Simulation summary

When MgCd2HgS2Se2 (Pm, monoclinic) is calculated with hybrid DFT (HSE06), the computed band gap E_g is 1.62 eV.
We ran OFR2 on Cr2Pt3 (I4/mmm) (remark: doubtful) and found that its ΔH_f is -0.18 eV/atom.
When Ti6HfNb2In3 (Cmmm) (-1.2% biaxial strain in the (001) plane) is calculated with PET-OMat-S (machine-learned potential), the energy difference ΔE with respect to the unstrained lattice is 1.847 meV atom⁻¹ and the mean in-plane stress (negative in compression) is -1.368 GPa.
When Cs3K3BrCl2I3 (Cm, monoclinic) is calculated with DFT (LDA), the conduction-band effective mass is 0.34 m₀.
When YGe3 (yttrium germanide) (Cmcm, orthorhombic) (+2.4% biaxial strain parallel to (010)) is calculated with MACE-MPA-0 (machine-learned potential), the energy difference ΔE with respect to the unstrained lattice is 10.60 meV atom⁻¹ and the mean in-plane stress (negative in compression) is 3.230 GPa.
We ran DFT (PBEsol) on ZrSn2N4 (zirconium tin nitride) (R3m, rhombohedral) (remark: without LO-TO splitting) and found that its highest Γ-point phonon frequency is 767 cm-1.
When K5AuI4 (potassium gold iodide) (I4/mmm, tetragonal) is calculated with r2SCAN+D3(BJ) (remark: without LO-TO splitting), the highest Γ-point phonon frequency is 137 cm-1.
When CoNi8 intermetallic (I4/mmm, tetragonal) is calculated with optB86b-vdW, the electronic density of states near the Fermi level (within about 0.2 eV) is 1.428 states/eV per atom, the spin polarization near the Fermi level is -76.94 % and the largest single-site spin moment (m_max) is 1.761 μB.
We ran PET-OMAD-S+D3(BJ) (machine-learned potential) on wurtzite ZnO (P63mc) (+0.5% uniaxial strain along [1-100]) (remark: without LO-TO splitting) and found that its highest Γ-point phonon frequency is 537 cm-1. Experimentally, unstrained ZnO (P63mc) has a highest zone-centre phonon of 551.7 cm⁻¹ (single crystal, 10 K, inelastic neutron scattering).
When RhPt5 intermetallic (C2/m, monoclinic) (+2.4% strain applied along the [100] axis) is calculated with DFT (PBEsol), the computed band gap E_g is 0.00 eV.
When IrAu3 intermetallic (I4/mmm, tetragonal) is calculated with PET-MAD-S 1.6 (machine-learned potential), the cell volume per atom is 16.6 Å3/atom.
When In2Ga2PSbAs2 (Pm, monoclinic) (at the lattice parameters of In2Al2PSbAs2) is calculated with DFT (r2SCAN), the minimum optical phonon frequency ω_min at the Γ point (imaginary modes negative) is 54.30 cm-1.
When NbPtTl intermetallic (F-43m, cubic) is calculated with GW (G₀W₀@r2SCAN), the computed band gap E_g is 1.16 eV.
We ran r2SCAN-L on Pd2Si (Immm) (remark: doubtful: it includes the strain energy of another functional's geometry) and found that its ΔH_f is -0.39 eV/atom. When Pd2Si (P-62m) is measured, the formation enthalpy is -240 kJ/mol (298 K).
We ran hybrid DFT (HSE06) on RbRhTe2 (rubidium rhodium telluride) (R-3m, rhombohedral) (at the lattice parameters of KRhTe2) and found that its computed band gap E_g is 1.11 eV.
We ran LDA+U on YScCu2O4 (yttrium scandium copper oxide) (P-3m1, trigonal) and found that its orientationally averaged electronic relative permittivity ε_r,∞ is 4.771, its static refractive index n(0) averaged over directions is 2.184 and its optical anisotropy Δn (n_e − n_o) is -0.095.
When MgCd4SeTe4 (Imm2, orthorhombic) is calculated with DFT (r2SCAN) (remark: without LO-TO splitting), the highest Γ-point phonon frequency is 266 cm-1.
We ran DFT (r2SCAN) on 3R-silver gallium oxide (pressurized to 5 GPa) and found that its unit-cell edge length a is 2.956 Å, its c-axis lattice parameter is 18.52 Å, its ρ_calc is 7.449 g/cm^3, its mean distance to the closest neighbouring atom is 2.006 Å, its shortest Ga–neighbor distance in the first coordination shell is 1.982 Å and its maximum first-shell bond length around gallium is 1.982 Å. Measurements on AgGaO2 (3-layer polytype, R-3m) at ambient pressure find a = 2.989, c = 18.534 Å (powder).
We ran DFT (r2SCAN) on Mo6SnPt intermetallic (Pm-3, cubic) and found that its ΔH_f is -0.04 eV/atom.
We ran DFT (r2SCAN) on rhombohedral lanthanum gallate (pressurized to 5 GPa) and found that its unit-cell edge length a is 5.495 Å, its c-axis lattice parameter is 13.24 Å, its ρ_calc is 7.387 g/cm^3, its mean distance to the closest neighbouring atom is 2.051 Å, its shortest O–neighbor distance in the first coordination shell is 1.961 Å and its maximum first-shell bond length around oxygen is 1.961 Å. Experimentally, LaGaO3 (R-3c) at ambient pressure has a = 5.543, c = 13.433 Å (diffraction). Experimentally, LaGaO3 (perovskite, Pnma) at ambient pressure has a density of 7.208 g/cm³ (from unit-cell volume).
We ran DFT (r2SCAN) on Na4Se3S (P3m1, trigonal) and found that its harmonic average of the effective mass of holes over crystal directions is 0.765 m₀, its maximum phonon frequency at Γ (simulation cell) is 348.8 cm-1 and its NaSe–NaS mixing energy (P63/mmc endmembers as reference) is 6.411 meV atom⁻¹.
We ran rVV10 on TaN2F4 (P-1) (-1.5% uniaxial strain along [001]) and found that its unit-cell edge length a is 3.447 Å, its lattice constant b is 4.613 Å, its mean distance to the closest neighbouring atom is 1.726 Å, its shortest N–neighbor distance in the first coordination shell is 1.104 Å and its maximum first-shell bond length around nitrogen is 1.104 Å.
We ran hybrid DFT (HSE06) on BaCdOSe (P63mc, hexagonal) ((0001) plane strained biaxially by +1.5%, remaining dimensions unchanged) and found that its computed band gap E_g is 2.53 eV.
We ran SevenNet-0+D3(BJ) (machine-learned potential) on MgGeP2O8 (C2/m, monoclinic) and found that its ΔH_f is -2.28 eV/atom.
When fluorite-type PtSn2 (Fm-3m, cubic) (-1% biaxial strain parallel to (111)) is calculated with DFT (r2SCAN) (remark: without LO-TO splitting), the highest Γ-point phonon frequency is 146 cm-1.
We ran hybrid DFT (HSE06) on ZnTl2 intermetallic (I4/mcm, tetragonal) (at the lattice parameters of ZnIn2) and found that its electronic density of states near the Fermi level (within about 0.2 eV) is 0.358 states/eV per atom.
When Ti2Bi5S12 (titanium bismuth sulfide) (C2/m, monoclinic) is calculated with MACE-MPA-0 (machine-learned potential), the minimum optical phonon frequency ω_min at the Γ point (imaginary modes negative) is 22.34 cm-1.
We ran DFT (r2SCAN) on CGeSi4 (P3m1, trigonal) and found that its cell volume per atom is 17.1 Å3/atom.
We ran PET-OMat-S+D3(BJ) (machine-learned potential) on Cd2Zn3S2Te3 (R3m, rhombohedral) (+0.8% biaxial strain parallel to (0001)) and found that its minimum optical phonon frequency ω_min at the Γ point (imaginary modes negative) is 24.98 cm-1.
We ran hybrid DFT (HSE06) on MgCd2ZnO4 (magnesium cadmium zinc oxide) (Imma, orthorhombic) and found that its conduction-band effective mass is 0.22 m₀.
When LaPO4 (I41/a) (on the lattice of LaAsO4) is calculated with r2SCAN+D3(BJ)-ATM, the computed band gap E_g is 4.48 eV. Experiment gives unstrained LaPO4 (P21/c) an optical gap of 8.0 eV (host exciton creation energy near 10 K).
When Sc2SnP (R-3m) is calculated with LAK, the computed band gap E_g is 0.00 eV.